First-principles data

MACE-MPA-0 (machine-learned potential) predicts that half-Heusler LiZnN has a volume of 9.8 Å³/atom. In the lab, it shows a volume of 9.67 Å³/atom (diffraction).
CHGNet 0.3.0+D3(BJ) (machine-learned potential) gives Al1 B5 N6 (space group P6̄m2, hexagonal) (P = 1 GPa) a volume of 9.4 Å³/atom.